Calculated properties

Calculations on Ni2B (I4/mcm, no. 140) with PBE yield a density of states within about 0.2 eV of the Fermi level of 0.633 states/eV per atom.

Calculations on LiAgF4 (P21/c) with PBEsol yield an energy of formation of -1.69 eV per atom.

Calculations on the Li9Bi2Sb(001) surface (Immm, no. 71) (14.0 Å thick film) with r2SCAN yield a surface energy of 0.54 J/m².

With LDA, we obtain for the ordered In0.5Ga0.5Sb0.5As0.5(11-20) surface (P3m1, no. 156) (4.3 Å thick film) (remark: doubtful: it includes the strain energy of another functional's geometry) a surface energy of 0.40 J/m².

Calculations on InAl3AsPSb2 (Cm) with PBEsol yield a mean electron mass of 0.28 electron masses.

With PBEsol, we obtain for a substitutional titanium impurity at the zirconium site (Ti_{Zr}) in anatase-type ZrO2 (I41/amd, no. 141) (sublattice concentration 1/10) a lattice constant a of 3.975 Å, a lattice constant c of 10.56 Å, a mean distance from the doped site to its 6 nearest neighbours of 1.981 Å and a change in volume per atom of -2.080 %.

Calculations on ordered HfS0.5Se1.5 (C2/m, no. 12) with r2SCAN yield a theoretical smallest direct gap of 0.705 eV. Experimentally, HfS0.5Se1.5 (alloy, P-3m1) has a band gap of 1.35 eV (300 K, optical absorption edge).

With PBE, we obtain for Cl substituting for O in Cu2O (Cmme) (under +2.4% of biaxial strain in the (110) plane, 1 in 8) (remark: doubtful) a substitution energy of 2.72 eV.

With PBEsol, we obtain for the ordered Mg0.5Zn0.5Se(11-20) surface (R3m, no. 160) (6.1 Å thick film) a surface energy of 0.47 J/m².

With PBE, we obtain for ordered Ta0.5Nb0.5N (P-6m2, no. 187) a density of states within about 0.2 eV of the Fermi level of 0.194 states/eV per atom, a mean Fermi velocity of 4.283 10⁵ m/s, a shear modulus (Hill average) of 211.8 GPa, a Young's modulus (Hill average) of 523.2 GPa, an elastic constant C11 of 620.1 GPa and an elastic constant C12 of 208.2 GPa.

Calculations on a sheet of InGa3S4 with PBE (remark: doubtful) yield an ionization potential of 6.14 eV.

Calculations on Cu substituting for Zn in Mg3ZnO4 (P2/m) (1 in 4) with r2SCAN yield a substitution energy of 2.02 eV.